When rhombohedral antimony telluride in R-3m, #166 is calculated with rev-vdW-DF2, the average volume per atom is 32.8 A^3/atom. As measured, it has a volume of 31.24 Å³/atom (diffraction).